Computed values

ordered In0.5Ga0.5N (P3m1) (+1.2% shear strain between [0001] and [1-100]) was studied in PET-OMat-S+D3(BJ) (machine-learned potential) (remark: without LO-TO splitting), where its ω_max(Γ) equals 641 cm⁻¹.

KSrLaTeO6 (F-43m) was studied in PBE (remark: without LO-TO splitting), where its ω_max(Γ) equals 753 cm⁻¹.

ordered WSe1.25Te0.75 (P3m1) was studied in SevenNet-0+D3(BJ) (machine-learned potential) (remark: without LO-TO splitting), where its ω_max(Γ) equals 297 cm⁻¹.

Within PBEsol, tantalum arsenide (I4_1md) (+1% biaxial strain in the (001) plane, other dimensions held) (remark: without LO-TO splitting) is found to have an ω_max(Γ) of 251 cm⁻¹. Measurements on unstrained TaAs (non-centrosymmetric body-centred tetragonal, I41md) find a highest zone-centre phonon of 260.9 cm⁻¹ (single crystal, 300 K, polarized Raman scattering).

Within r2SCAN, molybdenum phosphide (P-6m2) (+2% biaxial strain in the (10-10) plane) (remark: without LO-TO splitting) is found to have an ω_max(Γ) of 392 cm⁻¹. In experiments on unstrained MoP (P-6m2), the highest zone-centre phonon is 409 cm⁻¹ (single crystal, Raman at room temperature).

HfZrGeO6 (P3m1) was studied in PBE (remark: without LO-TO splitting), where its ω_max(Γ) equals 579 cm⁻¹.

Within PET-OMat-S (machine-learned potential), wurtzite InN (P63mc) (+0.75% uniaxial strain along [1-100]) (remark: without LO-TO splitting) is found to have an ω_max(Γ) of 535 cm⁻¹. Experiment gives InN (F-43m) a highest zone-centre phonon of 457 cm⁻¹ (film, Raman scattering).

ordered CaSe0.75Te0.25 (Cm) was studied in MACE-MPA-0+D3(BJ) (machine-learned potential) (remark: without LO-TO splitting), where its ω_max(Γ) equals 210 cm⁻¹.

Within PBEsol, Ni2CuAl2 (I4/mmm) (remark: without LO-TO splitting) is found to have an ω_max(Γ) of 316 cm⁻¹.

Al4Te2SeS (P3m1) was studied in LDA (remark: without LO-TO splitting), where its ω_max(Γ) equals 454 cm⁻¹.

B6P (R-3m) (-2% biaxial strain in the (10-10) plane) was studied in PBEsol (remark: without LO-TO splitting), where its ω_max(Γ) equals 1109 cm⁻¹.

alpha-quartz SiO2 (P3221) (+3% uniaxial strain along [1-100]) was studied in PBE (remark: without LO-TO splitting), where its ω_max(Γ) equals 1132 cm⁻¹. In the lab, unstrained SiO2 (P3221) shows a highest zone-centre phonon of 1157 cm⁻¹ (1.5 K, infrared reflectivity fit).

Within SevenNet-l3i5 (machine-learned potential), Hg4ZnSeTe4 (I-4) (remark: without LO-TO splitting) is found to have an ω_max(Γ) of 162 cm⁻¹.

Within PBEsol, indium(III) phosphide (remark: without LO-TO splitting) is found to have an ω_max(Γ) of 296 cm⁻¹. Experimentally, it has a highest zone-centre phonon of 305 cm⁻¹ (zinc blende, single crystal, 300 K, Raman scattering).

Within vdW-DF-C09, ZrPdS4 (P2/m) (remark: without LO-TO splitting) is found to have an ω_max(Γ) of 339 cm⁻¹.

Within MEAM (force field), CoAl3 (Pm-3m) (+1.5% uniaxial strain along [111]) (remark: without LO-TO splitting) is found to have an ω_max(Γ) of 403 cm⁻¹.

Within PBEsol, ordered Mg0.5Zn0.5O (C2/m) (+3% uniaxial strain along [010]) (remark: without LO-TO splitting) is found to have an ω_max(Γ) of 560 cm⁻¹.

rhombohedral potassium niobium oxide (R3m) (-1.6% uniaxial strain along [11-20]) was studied in PET-OMAD-S (machine-learned potential) (remark: without LO-TO splitting), where its ω_max(Γ) equals 577 cm⁻¹. In the lab, unstrained KNbO3 (R3m) shows a highest zone-centre phonon of 600 cm⁻¹ (A1(TO) frequency).

Within PBE+D4, GaAlP2 (P-4m2) (remark: without LO-TO splitting) is found to have an ω_max(Γ) of 457 cm⁻¹.

Within rVV10, RbKAl2Cl8 (Cmmm) (remark: without LO-TO splitting) is found to have an ω_max(Γ) of 381 cm⁻¹.

GeTiO4 (I4_1md) was studied in PBE (remark: without LO-TO splitting), where its ω_max(Γ) equals 781 cm⁻¹.

ordered Si0.5Ge0.125Sn0.375 (R3m) was studied in PET-MAD-S 1.6 (machine-learned potential) (remark: without LO-TO splitting), where its ω_max(Γ) equals 457 cm⁻¹.

Within PET-MAD-S 1.6 (machine-learned potential), ordered Si0.5Ge0.5 (R-3m) (remark: without LO-TO splitting) is found to have an ω_max(Γ) of 467 cm⁻¹. In the lab, Si0.5Ge0.5 (diamond-type random alloy, Fd-3m) shows a highest zone-centre phonon of 490 cm⁻¹ (film, 300 K, Raman scattering).

GaBP2 (P3m1) (+2% biaxial strain in the (0001) plane, other dimensions held) was studied in LDA (remark: without LO-TO splitting), where its ω_max(Γ) equals 708 cm⁻¹.

Within WC, an ultrathin sheet of BiSbS3 (on the lattice of BiSbSe3) (remark: without LO-TO splitting) is found to have an ω_max(Γ) of 257 cm⁻¹.

CsSr4 (R-3m) was studied in PET-OMAD-S (machine-learned potential) (remark: without LO-TO splitting), where its ω_max(Γ) equals 92 cm⁻¹.

Within PBE, ZrO2 (P42/nmc) (remark: without LO-TO splitting) is found to have an ω_max(Γ) of 620 cm⁻¹. As measured, it has a highest zone-centre phonon of 648 cm⁻¹ (tetragonal, powder, Raman spectroscopy).

Within SevenNet-0+D3(BJ) (machine-learned potential), arsenic(III) iodide (R-3) (at 1 GPa) (remark: without LO-TO splitting) is found to have an ω_max(Γ) of 186 cm⁻¹. In the lab, AsI3 (R-3) at ambient pressure shows a highest zone-centre phonon of 216 cm⁻¹ (solid-state vibrational spectra).

Within PBE, AuCuI2 (P3m1) (remark: without LO-TO splitting) is found to have an ω_max(Γ) of 136 cm⁻¹.

Within PET-MAD-S 1.6 (machine-learned potential), Ti5WC3 (Cm) (remark: without LO-TO splitting) is found to have an ω_max(Γ) of 705 cm⁻¹.

ordered Sc0.5In0.5N (R-3m) was studied in PBE (remark: without LO-TO splitting), where its ω_max(Γ) equals 593 cm⁻¹.

Within PBE, SnSiO4 (Cmmm) (remark: doubtful; without LO-TO splitting) is found to have an ω_max(Γ) of 804 cm⁻¹.